formula	space group	system	theory	result	measured
Pd2Te4Se3	No. 157	wavelength: 633, thickness: 10	r²SCAN	mean absorption of a small sphere in water from 400 to 700 nm 11.6 μm² per μm³; mean absorption of a small sphere in water from 700 to 1350 nm 2.7 μm² per μm³; mean ε2 of the transitions between bands from 800 to 2500 nm 56.7	-
RbB2F7	No. 113	-	HSE	theoretical band gap 10.76 eV	-
2H-niobium ditelluride	-	-	r2SCAN+rVV10	formation energy -0.54 eV per atom	-
PbBiO2Cl	No. 123	-	r2SCAN, of the electrons alone, at long wavelengths	refractive index 2.312; birefringence 0.124	-
KLiCdSe2	No. 156	-	r2SCAN+rVV10	density 4.08 g/cm³; energy above competing phases -18 meV/atom; cohesive energy 3.04 eV/atom	-
Zr2Si3Te	No. 63	-	r²SCAN	resistivity at 300 K of a square wire 8 nm wide in r2SCAN 48.8 μΩ cm	-
BaSb2S4	No. 44	-	r2SCAN+rVV10	net magnetic moment 0.00 μB per atom	-
NaSbP2Se6	P21/c	-	r2SCAN+rVV10	volume 25.2 Å³ per atom	-
CsSb(OH)4	C2	-	HSE	static dielectric constant 7.8	-
BiAuO2	C2/c	-	r2SCAN+D4	density 9.78 g/cm³	-
ordered TeI0.75Cl0.25	No. 6	-	optB86b-vdW	volume 35.4 Å³ per atom	-
Cu3Te2Se	No. 25	-	r2SCAN+rVV10	formation energy -0.09 eV per atom	-
ordered In0.75Al0.25As0.25P0.75	No. 25	-	r²SCAN	mean electron effective mass 0.12 electron masses	-
Mg3BiN	No. 221	-	HSE	theoretical least direct gap 1.50 eV	-
Gd2SnO2I4	I4/mmm	-	r2SCAN+rVV10, calibrated	isomer shift of ¹¹⁹Sn 4.01 mm/s	-
Ca6SiN2Se	R32	-	r²SCAN	mean electron effective mass 0.38 electron masses	-
RbPd3Bi4	No. 164	-	r²SCAN	density 9.25 g/cm³; cohesive energy 3.08 eV/atom; states at Fermi level 0.457 per eV per atom	-
cesium heptafluoroxenate (CsXeF7)	No. 198	-	r²SCAN	largest coupling of a longitudinal thickness vibration 0.4 %; largest longitudinal piezoelectric strain coefficient 5.3 pC/N; largest longitudinal piezoelectric stress coefficient 0.08 C/m²; largest transverse coefficient e31,f of a clamped film 0.08 C/m²; largest longitudinal piezoelectric voltage coefficient 89.9 mV m/N; largest harvesting figure e31,f²/ε 0.1 GPa	-
Li2MnN2	No. 164	-	r²SCAN	hole mass in the heaviest direction 3.97 mₑ; holes' distance to the next band at their edge 0.06 eV; electrons' least distance to the next band, among the states near their edge 0.82 eV; holes' least distance to the next band, among the states near their edge 0.00 eV	-
KSn2Br5	I4/mcm	-	r²SCAN	volume 32.6 Å³ per atom	-
PbBiPo	No. 129	-	r²SCAN	volume 35.6 Å³ per atom	-
wurtzite zinc telluride	-	-	r²SCAN	volume 28.6 Å³ per atom	volume 27.59 Å³/atom (diffraction)
WReP	No. 62	-	r²SCAN	formation energy -0.11 eV per atom	-
Ta2BSe2	No. 166	-	r2SCAN+rVV10	net magnetic moment 0.00 μB per atom	-
CaCoSi2O6 pyroxene	-	-	r2SCAN+U	density 3.75 g/cm³; energy above competing phases -9 meV/atom	-
Nb4CoBe	No. 124	-	r²SCAN	density 8.00 g/cm³; energy above competing phases 51 meV/atom; cohesive energy 5.78 eV/atom; states at Fermi level 1.07 per eV per atom	-
BaTa2S4	P2221	-	r2SCAN+rVV10	formation energy -1.61 eV per atom	-
YPt2In	P63/mmc	-	r²SCAN	volume 20.2 Å³ per atom	-
K2BaNb3O9	No. 123	-	r²SCAN	density 5.38 g/cm³; energy above competing phases -1 meV/atom; cohesive energy 6.16 eV/atom; states at Fermi level 0.19 per eV per atom	-
LuYCo4	No. 216	-	a learned potential, Reuss's bound at 300 K, on a structure that the potential relaxed and DFT didn't	Reuss bulk modulus at 300 K by a learned potential 109.9 GPa	-
ZnGaAlSe4	No. 82	-	r2SCAN, static, by perturbation theory	powder-averaged static d 20.03 pm/V; largest static d for like polarisations 27.36 pm/V	-
Rb2AgAsCl6	No. 225	-	an optimally tuned hybrid with spin-orbit coupling	theoretical band gap 2.85 eV	-